Formula	Symmetry	Case	experiment	Method	Remark	Result
monoclinic LiMnO2	C2/m	-	LiMnO2 (Pmmn): ordered moment 3.69 μB (for Mn, 11 K, neutron powder diffraction)	r²SCAN+U	-	maximum local magnetic moment 3.30 μ_B; volume magnetization μ_0M 0.00 T; min(E_non-FM) − E_FM -58 meV per magnetic atom
orthorhombic F5K2Sm	Pnma, No. 62	-	-	r²SCAN	4f moments left out	magnetic moment per atom 0.00 Bohr magnetons per atom
tetragonal BGeNaO4	I-4, No. 82	-	-	HSE	-	calculated energy gap 6.53 eV
tetragonal CaCdO2	P4/mmm, No. 123	-	Cd0.5Ca0.5O (alloy, Fm-3m): optical gap 2.83 eV	HISS	-	calculated HISS band gap 2.65 eV; calculated difference between the lowest direct and fundamental band gaps (E_dir − E_g) in HISS 1.17 eV
orthorhombic P3Ti5(111) slab	Pnma, No. 62	-	-	r²SCAN	-	surface energy σ 1.82 J m-2
hexagonal Al3Hf2Ta2(11-23) slab	P6/mmm, No. 191	-	-	r²SCAN	-	surface energy σ 2.44 J m-2
rhombohedral ordered Hf1.5Zr0.5C	R-3m, No. 166	dilute H dopant	-	r²SCAN	-	C-site substitutional solution enthalpy of H 0.07 eV; solution energy of H on the C site at saturation 1.23 eV; ΔV per H-for-C substitution -2.8 Å^3
Ba4As3	I-43d	-	-	r²SCAN	-	calculated energy gap 0.00 eV